{"compound": "GaAl4P3As2", "space_group": "Imm2, #44", "method": "PBE0@PBE", "theoretical minimum direct band gap [eV]": 2.779}
{"compound": "MgZnAl4Se8", "space_group": "F-43m", "method": "PBEsol", "remark": "without LO-TO splitting", "highest phonon wavenumber at q = 0 (without LO–TO splitting) [cm-1]": 376}
{"compound": "CoPd3Cu2Sn6", "space_group": "P-3m1, #164", "method": "PBE", "heat of formation [eV/atom]": -0.18}
{"compound": "NaFeAs (sodium iron arsenide)", "space_group": "P4/nmm, #129", "system": "+2% uniaxial deformation along [001], cell otherwise fixed", "method": "PBE", "remark": "doubtful", "theoretical electronic band gap [eV]": 0.00}
{"compound": "Sn5MgO6", "space_group": "P4mm, #99", "system": "(001)-plane biaxial strain: +2.25%, cell clamped out of plane", "method": "HSE06@PBE", "theoretical minimum direct band gap [eV]": 2.097}
{"compound": "Ge3Si", "space_group": "P3m1, #156", "system": "(0001) plane strained biaxially by +2.4%", "method": "r2SCAN", "remark": "without LO-TO splitting", "highest phonon wavenumber at q = 0 (without LO–TO splitting) [cm-1]": 397}
{"compound": "Zn4S3Se", "space_group": "P3m1, #156", "system": "uniaxial strain ε = -2% along [11-20]", "method": "PET-OMat-S (machine-learned potential)", "V/N [Å³ per atom]": 20.8}
{"compound": "MnSiSb2", "space_group": "P3m1, #156", "system": "(0001) plane strained biaxially by -1.5%", "method": "PBE", "net magnetic moment μ [μ_B/atom]": 0.81}
{"compound": "Co3NiSiPb", "space_group": "P3m1, #156", "system": "uniaxial strain ε = -1.5% along [0001]", "method": "MACE-MPA-0 (machine-learned potential)", "V/N [Å³ per atom]": 13.3}
{"compound": "CsRbFCl", "space_group": "P4mm, #99", "system": "uniaxial strain ε = +1.5% along [110]", "method": "SevenNet-l3i5 (machine-learned potential)", "V/N [Å³ per atom]": 35.9}
{"compound": "β-Sn", "space_group": "I41/amd", "method": "PBE", "V/N [Å³ per atom]": 28.4, "experiment": "volume = 27.06 Å³/atom (298 K, diffraction)"}
{"compound": "W2S3Se", "space_group": "Cm, #8", "method": "PBE+D3(BJ)", "theoretical minimum direct band gap [eV]": 1.515}
{"compound": "ZnSe (zinc(II) selenide)", "space_group": "P4/nmm, #129", "method": "LDA", "remark": "doubtful: it includes the strain energy of another functional's geometry", "energy difference ΔE with respect to the wurtzite phase [meV/atom]": 172.6}
{"compound": "Hf3SnO8", "space_group": "P-4m2, #115", "system": "external pressure of 2 GPa", "method": "PBEsol", "V/N [Å³ per atom]": 10.9}
{"compound": "Hf2CN", "space_group": "P4/mmm, #123", "method": "PET-MAD-S 1.6 (machine-learned potential)", "lowest zone-center optical phonon frequency (negative if imaginary) [cm-1]": 136.4}
{"compound": "epsilon-Ag3Sn", "system": "(001) plane strained biaxially by -2.4%", "method": "PBEsol", "remark": "doubtful: the k-mesh, or the interpolation on it, may be too coarse", "density of states within about 0.2 eV of the Fermi energy [states/eV per atom]": 0.280}
{"compound": "NbCoPb", "space_group": "F-43m, #216", "system": "(110) plane strained biaxially by +3%", "method": "PET-OMAD-S (machine-learned potential)", "lowest zone-center optical phonon frequency (negative if imaginary) [cm-1]": 158.7}
{"compound": "MgSiNSb", "space_group": "P3m1", "method": "revPBE", "remark": "doubtful: the gap is so narrow that the bands may be inverted", "electron effective mass m* [m₀]": 0.28}
{"compound": "MnP-type NiSi", "space_group": "Pnma", "system": "at 3 GPa", "method": "r2SCAN", "theoretical electronic band gap [eV]": 0.00, "experiment": "NiSi (Pnma) at ambient pressure: band gap = 0 eV (a metal, no gap)"}
{"compound": "In4TeSe2S", "space_group": "P3m1, #156", "method": "PET-MAD-S 1.6+D3(BJ) (machine-learned potential)", "G_Hill [GPa]": 15.38, "Young's modulus (Voigt–Reuss–Hill average) [GPa]": 39.19, "C11 [GPa]": 66.04, "C12 [GPa]": 23.04, "C13 [GPa]": 13.99, "C33 [GPa]": 38.16}
{"compound": "MnZnPI", "space_group": "Cm", "method": "BLYP", "net magnetic moment μ [μ_B/atom]": 0.00}
{"compound": "In3Ga2AlAs6", "space_group": "P3m1, #156", "method": "TPSS", "remark": "doubtful: it includes the strain energy of another functional's geometry", "heat of formation [eV/atom]": -0.25}
{"compound": "Cr2Te3 (chromium(III) telluride)", "space_group": "P-31c, #163", "method": "r2SCAN", "net magnetic moment μ [μ_B/atom]": 1.21, "experiment": "net moment = 0.8 μB/atom (from magnetisation measurements)"}
{"compound": "Al6P5As", "space_group": "Cm, #8", "method": "r2SCAN", "mean distance between the aluminum site and the 4 closest atoms [angstrom]": 2.384}
{"compound": "RbKCl2", "space_group": "P4/mmm, #123", "system": "uniaxial strain ε = +0.5% along [100]", "method": "HSE06", "theoretical electronic band gap [eV]": 6.19}
{"compound": "ThO2", "space_group": "Fm-3m", "system": "-1% biaxial strain in the (001) plane", "method": "PBEsol+D3(BJ)-ATM", "E(ε) − E(0) [meV/atom]": 3.760, "average in-plane stress (σxx + σyy)/2 (tensile > 0) [GPa]": -4.293}
{"compound": "CdZrNSb", "space_group": "P3m1, #156", "method": "PBE", "V/N [Å³ per atom]": 25.2}
{"compound": "TaVS5", "space_group": "I4mm, #107", "system": "in the unit cell of TaNbS5", "method": "LAK", "density of states within about 0.2 eV of the Fermi energy [states/eV per atom]": 0.625}
{"compound": "rock-salt hafnium mononitride", "space_group": "Fm-3m, #225", "system": "(111) plane strained biaxially by +2.4%", "method": "SCAN", "density of states within about 0.2 eV of the Fermi energy [states/eV per atom]": 0.293, "mean carrier speed at the Fermi energy [10⁵ m/s]": 11.05}
{"compound": "GaB3P4", "space_group": "P-43m, #215", "system": "P-42m configuration", "method": "PBE", "remark": "doubtful: it includes the strain energy of another functional's geometry", "energy difference ΔE with respect to the P-43m ordered configuration [meV/atom]": -0.013}
{"compound": "AgBr", "space_group": "F-43m", "method": "PET-OMAD-S (machine-learned potential)", "V/N [Å³ per atom]": 28.9, "experiment": "AgBr (Fm-3m): volume = 24.04 Å³/atom (diffraction)"}
{"compound": "LaYAl2O6", "space_group": "P-3m1, #164", "method": "PBE", "remark": "without LO-TO splitting", "highest phonon wavenumber at q = 0 (without LO–TO splitting) [cm-1]": 855}